Calculated properties

DFT-r2SCAN gives a neutral V_Te center (site 1 of 3) in Ca4MgTe5 (R-3m) (30-atom supercell) a mean outward relaxation of the nearest neighbours around the defect of -0.085 angstrom and a displacement d_max of the most displaced host atom of 0.085 angstrom.
GFN1-xTB (tight binding) gives a neutral Si_Ge center in SnGe2Si5 (I-42m) (32-atom supercell) a calculated gap between the highest occupied and lowest unoccupied levels of 0.121 eV.
DFT-HSE06 predicts that the (100) surface of V2MoO6 (P42/mnm) (4.7 Å film) has an EA of 5.16 eV.
r²SCAN+SOC predicts that the (110) facet of TaW (Fd-3m) (6.8 Å thick) has a surface energy γ of 3.10 J m-2.
DFT-HSE06 predicts that a neutral V_Hf center in HfTiO4 (hafnium titanate) (P2_1) (24-atom supercell) has a calculated gap between the highest occupied and lowest unoccupied levels of 1.768 eV, a total spin magnetic moment of the cell of 2 μ_B and a largest local spin magnetic moment μ_spin of 0.740 μ_B.
DFT-r2SCAN gives a Cr_Mn center in LiMnO4 (lithium permanganate) (Cmcm) (dopant: Cr, 25%) a total spin magnetic moment of the cell of 1 μ_B and a largest local spin magnetic moment μ_spin of 0.479 μ_B.
r²SCAN+D3(BJ)-ATM gives Zr3In (P6_3/mmc) a V/N of 22.2 A^3/atom. As measured, Zr3In (Pm-3m) has a volume of 22.18 Å³/atom (diffraction).
DFT-PBEsol predicts that a neutral Y vacancy (next to 2 Al and 4 Cl) in Y4AlCl5 (P-1) (30-atom cell) has a mean density of states in a window of roughly ±0.4 eV centred on E_F of 0.374 states/eV per atom.
DFT (LDA) predicts that TaCoTe2 (P2_1/c) has a calculated electronic band gap of 0.00 eV.
r²SCAN+D3(BJ)-ATM predicts that a Lu_Zr center in La2Zr2O7 (lanthanum zirconate) (Fd-3m) (substituted fraction x = 1/8) has a total spin magnetic moment of the cell of 1 μ_B and a largest local spin magnetic moment μ_spin of 0.109 μ_B.
optB86b-vdW gives the (11-20) facet of KIrS2 (R-3m) (5.6 Å thick) (remark: doubtful: it includes the strain energy of another functional's geometry) a surface energy γ of 1.06 J m-2.
DFT-r2SCAN gives a Cr_Mn center in TiVWMn (F-43m) (substituted fraction x = 1/8) a mean density of states in a window of roughly ±0.4 eV centred on E_F of 1.108 states/eV per atom.
r²SCAN+rVV10 gives MnNiSe2S2 (Cm) (remark: doubtful: it includes the strain energy of another functional's geometry) a ΔH_f of -0.53 eV atom⁻¹.
DFT-PBEsol predicts that TiV2Ta3Ge3 (Amm2) has a ΔH_f of -0.41 eV atom⁻¹.
DFT-PBEsol gives Y substituting for Bi in rhombohedral Bi (R-3m) (1 in 32) (remark: doubtful) a mean density of states in a window of roughly ±0.4 eV centred on E_F of 0.288 states/eV per atom.
DFT-r2SCAN predicts that a neutral V_Sc center (next to 3 As, 2 S and 1 Se) in Sc6As3SeS2 (C2/m) (36-atom supercell) has a mean density of states in a window of roughly ±0.4 eV centred on E_F of 0.316 states/eV per atom.